Computed values

With r²SCAN, we obtain for orthorhombic iron tetraboride(010) (d$_{slab}$ = 10.5 Å) (remark: doubtful) an electron work function of 5.84 eV.
With PBEsol, we obtain for Nb on the Mo site (next to 4 Mo and 4 W) in monoclinic WMo$_2$ in C2/m (on 1 of 24 sublattice sites) a substitution energy of -0.33 eV.
Calculations on sphalerite-type cadmium selenide(110) (d$_{slab}$ = 10.8 Å) with HSE06@PBE yield a calculated E$_g$ of 2.01 eV. In the lab, bulk CdSe (sphalerite, F-43m) shows a band gap of 1.7 eV (300 K, direct).
Calculations on cubic NiSiAs(110) in F$\bar{4}$3m (d$_{slab}$ = 9.9 Å) with PBEsol yield an electron work function of 4.78 eV.
With PBEsol, we obtain for hexagonal Co$_2$AsI(11$\bar{2}$0) in P$\bar{6}$m2 (d$_{slab}$ = 10.8 Å) an electron work function of 4.57 eV.
With HSE06@PBE, we obtain for zinc-blende magnesium telluride(110) (d$_{slab}$ = 4.6 Å) a calculated E$_g$ of 3.63 eV. As measured, bulk MgTe (F-43m) has a band gap of 3.6 eV.
Calculations on a sheet of W2MoS6 in Cm (2 layers) with vdW-DF-cx (remark: doubtful) yield an ionization potential (IP) of 5.46 eV.
Calculations on Bi on the Te site (next to 3 Ti) in a sheet of TiPtSe$_2$Te$_2$ (on 1 of 8 sublattice sites) with rev-vdW-DF2 (remark: doubtful: it includes the strain energy of another functional's geometry) yield a substitution energy of 0.90 eV.